First-principles data

Q: What does MS0 give for Se-site Sn (site 4 of 4) in niobium diselenide in P-6m2, no. 187 (1 in every 24 substituted)?
A: The density of states within about 0.4 eV of the Fermi level is 0.676 states/eV per atom.

Q: What does GW (G₀W₀@r2SCAN) give for BaPbTi2O6 in Pmm2, no. 25?
A: The theoretical band gap is 4.0 eV.

Task: estimate the r2SCAN+rVV10 result for a neutral K interstitial in K2Mn3S4 in P2/c (36-atom cell) (remark: not the ground state).
Answer: theoretical widest gap near the Fermi level 1.096 eV and theoretical gap between filled and empty levels 0.000 eV

Q: What does r2SCAN+SOC give for Tl2TcFCl5 in I4mm, no. 107 (remark: doubtful: the average over energy may be far from the value at the Fermi level itself, and can even change the other way)?
A: The density of states within about 0.4 eV of the Fermi level is 0.810 states/eV per atom.

Q: What does r²SCAN give for neutral antisite Hf on the Pt sublattice in MgHfPtPd in F-43m, no. 216 (relative to the pure elements, supercell of 32 atoms)?
A: The formation energy is 4.0 eV.

Task: estimate the r2SCAN+rVV10 result for neutral antisite Cr on the Zr sublattice in CrTiZrN3 in I4mm, no. 107 (supercell of 30 atoms).
Answer: density of states within about 0.4 eV of the Fermi level 0.360 states/eV per atom, spin polarisation near the Fermi level -3.40 %, net spin moment of the cell 14.43 μB and largest spin moment on one atom 2.631 μB

Q: What does SevenNet-l3i5 (machine-learned potential) give for the neutral Co vacancy (next to 5 Fe and 3 Ge) in Fe2Co3Ge in P-3m1, no. 164 (relative to the pure elements, supercell of 36 atoms)?
A: The formation energy is 1.3 eV.

Q: What does r²SCAN give for a neutral H interstitial defect in NaBe4As3 in P4/mmm, no. 123 (supercell of 64 atoms)?
A: The largest shift of a host atom is 0.037 Å.

Task: estimate the GGA-PBEsol result for Sc2CuS2Te2O14 in P-1.
Answer: largest spin moment on one atom 0.597 μB

Task: estimate the HSE12 result for Ga-site Pb in Zr4GaGe7 in C2, no. 5 (1 in every 4 substituted).
Answer: density of states within about 0.4 eV of the Fermi level 0.177 states/eV per atom

Task: estimate the r²SCAN result for MnRh3Ga2 in P2/m, no. 10.
Answer: lattice constant a 4.259 Å, lattice constant b 3.024 Å, lattice constant c 6.711 Å, density 10.19 g/cm³, mean distance to the nearest neighbour 2.582 Å and mean distance from Rh to its 8 nearest neighbours 2.609 Å

Task: estimate the HSE result for TlCdAsBr6 in P312, no. 149.
Answer: theoretical widest gap near the Fermi level 3.074 eV and theoretical gap between filled and empty levels 3.074 eV

Q: What does r²SCAN give for the (001) surface of Y3Pt2Ni in P21/m (10.5 Å film)?
A: The surface energy is 1.4 J/m².

Q: What does HSE give for the (100) surface plane of layered antiperovskite Na4OI2 (d_slab = 4.6 Å)?
A: The electron affinity is 1.9 eV.

Q: What does r2SCAN+D4 give for magnesium telluride in R-3m, no. 166?
A: The theoretical smallest direct gap is 2.846 eV.
Measurements on MgTe (F-43m) find a band gap of 3.6 eV.

Task: estimate the r²SCAN result for Se-site P in MnHgC4N4Se4 in P1, no. 1 (1 in every 8 substituted) (remark: doubtful: the run may have ended in a false, metastable or unconverged electronic or spin state).
Answer: net spin moment of the cell 11 μB